r2SCAN+D3(BJ) run on distrontium nitride (Sr₂N) (No. 166), cell parameters taken from Ca₂N finished: density of electronic states g(E) within roughly 0.2 eV on either side of the Fermi level = 0.324 states/eV per atom, ⟨v_F⟩ = 4.516 10⁵ m/s
HSE run on KAuSe₂O₈ (No. 2), cell parameters taken from KAuS₂O₈ finished: computed bandgap energy = 3.64 eV
vdW-DF-C09 run on Ca2CPNIBr (Pm) (remark: doubtful) finished: direction-averaged hole mass m_h (harmonic mean) = 1.594 m_e
PBE+U run on TlPVO₄ (No. 15) finished: net magnetization = 0.00 μB/atom
GGA-PBEsol run on Co₃Cu₃Al₂ (No. 38) finished: average volume per atom = 11.3 Å³/atom
r²SCAN run on VZnHgGa (No. 47) finished: average volume per atom = 15.6 Å³/atom
SCAN run on huanzalaite (magnesium tungsten oxide), -1.5% [010] uniaxial strain, lateral dimensions fixed finished: computed lowest direct band-gap energy E_dir = 3.882 eV; vs experiment: unstrained MgWO4 (wolframite, P2/c): band gap = 4.06 eV (direct, optical absorption)
r²SCAN run on CdIn₇ (No. 225) finished: E_f = 0.01 eV atom⁻¹
vdW-DF3-opt1 run on PdTa₂O₆ (No. 65) finished: average volume per atom = 11.9 Å³/atom
PBEsol+SOC run on YSn3 (Pm-3m), on the lattice of USn3 finished: density of electronic states g(E) within roughly 0.2 eV on either side of the Fermi level = 0.533 states/eV per atom
LDA run on Ba2Pt2Au2BiAsSn2 (Pm) (remark: doubtful) finished: density of electronic states g(E) within roughly 0.2 eV on either side of the Fermi level = 0.333 states/eV per atom
PET-MAD-S 1.6 (machine-learned potential) run on Ag₃In₅ (No. 47) (remark: without LO-TO splitting) finished: top zone-centre optical mode = 139 cm-1
HSE run on ScNiCuAl (No. 164) finished: computed bandgap energy = 0.00 eV
GGA-PBEsol run on Mn8Co10NiPd (I4/mmm), +1.2% biaxial strain in the (001) plane finished: average volume per atom = 11.3 Å³/atom
HISS+SOC run on Au₅Sn (No. 155) finished: computed bandgap energy = 0.00 eV; vs experiment: band gap = 0 eV (a metal, no gap)
HSE run on Sn₄Si₃Ge (No. 156), biaxial ε_∥ = +1.5%, (0001) plane finished: lattice parameter a = 4.324 Å, c = 13.85 Å, volumetric mass density = 4.678 g/cc, mean nearest-neighbor separation = 2.507 Å, minimum first-shell coordination distance d_min of Sn = 2.633 Å, longest Sn–neighbour distance in the first coordination sphere = 2.848 Å
MS1 run on Sr2ZrSnO6 (P4/mmm) finished: onset energy of strong light absorption (abs. coeff. 10/μm) = 5.031 eV, R at 589 nm = 11.71 %, refractive index at 589 nm = 2.040, optical extinction coefficient at a wavelength of 589 nm = 0.000, refractive index at 193 nm = 2.664, optical extinction coefficient at a wavelength of 193 nm = 1.024
BEEF-vdW run on EuRh₂ (No. 227), biaxial ε_∥ = -2.4%, (001) plane finished: net magnetization = 2.14 μB/atom
PET-OMat-S+D3(BJ) (machine-learned potential) run on C₂H₅N₁₁O₂ (No. 2) finished: average volume per atom = 10.6 Å³/atom; vs experiment: volume = 10.44 Å³/atom (153 K, diffraction)
PBEsol+D3 run on C12H14N4O6Hg (P-1) (remark: doubtful: it includes the strain energy of another functional's geometry) finished: E_f = -0.45 eV atom⁻¹
HSE run on TaMoSi₂C₄ (No. 156), P3m1 ordered phase, 40% dissimilar pairs (remark: doubtful: it includes the strain energy of another functional's geometry) finished: energy relative to the P3m1 ordering with 20% unlike pairs = 112.4 meV per atom
GFN1-xTB (tight binding) run on Ag7Al (Fmmm) finished: lowest optical phonon frequency at Γ (imaginary shown as negative) = 54.15 cm-1
r2SCAN+D3(BJ) run on TaWMo₂S₈ (No. 8), biaxial ε_∥ = -3.6%, (100) plane finished: lattice parameter a = 25.31 Å, b-axis length = 3.098 Å, c = 5.368 Å, volumetric mass density = 6.566 g/cc, mean nearest-neighbor separation = 2.389 Å, minimum first-shell coordination distance d_min of Ta = 2.409 Å
M06-2X run on Ga₄Se₃S (No. 186) finished: computed bandgap energy = 4.11 eV